{"compound": "KNbO3", "space_group": "R-3, #148", "method": "r²SCAN+D3(BJ)", "remark": "without LO-TO splitting", "maximum zone-center phonon frequency (no LO-TO splitting) [cm-1]": 793, "experiment": "KNbO3 (orthorhombic perovskite, Amm2): highest zone-centre phonon 600 cm⁻¹ (ceramic, 300 K, Raman)"}
{"compound": "ordered MgSe0.2Te0.8", "space_group": "I-4m2, #119", "system": "-3% biaxial (001) strain at constant perpendicular cell length", "method": "DFT-PBEsol", "remark": "without LO-TO splitting", "maximum zone-center phonon frequency (no LO-TO splitting) [cm-1]": 313}
{"compound": "GaSbTi", "space_group": "P4/nmm, #129", "method": "DFT (r2SCAN)", "ρλ along the c-axis [10⁻¹⁶ Ω m²]": 14.29}
{"compound": "Hf2MoRu", "space_group": "P4/mmm, #123", "method": "SevenNet-l3i5 (machine-learned potential)", "lowest zone-center optical phonon frequency (negative if imaginary) [cm-1]": 76.62}
{"compound": "TlAsSe2", "space_group": "R3m", "method": "DFT (LDA)", "ΔHf [eV atom⁻¹]": -0.22}
{"compound": "D019 Ni3Sn", "system": "biaxially strained by -0.8% in the (0001) plane", "method": "PET-OMAD-S (machine-learned potential)", "volume [A^3/atom]": 12.3, "experiment": "unstrained Ni3Sn (P63/mmc): volume 12.89 Å³/atom (diffraction)"}
{"compound": "δ′-NNb", "method": "PET-OMAD-S (machine-learned potential)", "Voigt–Reuss–Hill shear modulus [GPa]": 171.7, "aggregate Young's modulus Y (VRH) [GPa]": 431.1, "C11 [GPa]": 505.0, "C12 [GPa]": 194.7, "C13 [GPa]": 178.6, "C33 [GPa]": 535.1, "experiment": "NNb (phase not stated): shear modulus 156 GPa (isotropic average); NNb (ε, hexagonal, P63/mmc): Young's modulus 480 GPa"}
{"compound": "La2BiSb2", "space_group": "Immm", "method": "DFT-PBEsol", "volumetric mass density [g/cm³]": 7.905, "avg. NN distance rNN [angstrom]": 3.244, "cell parameter a [angstrom]": 4.451, "b-axis lattice constant [angstrom]": 7.975, "unit-cell parameter c [angstrom]": 8.644, "⟨dNN⟩ (La site, 8-fold coordination) [angstrom]": 3.338}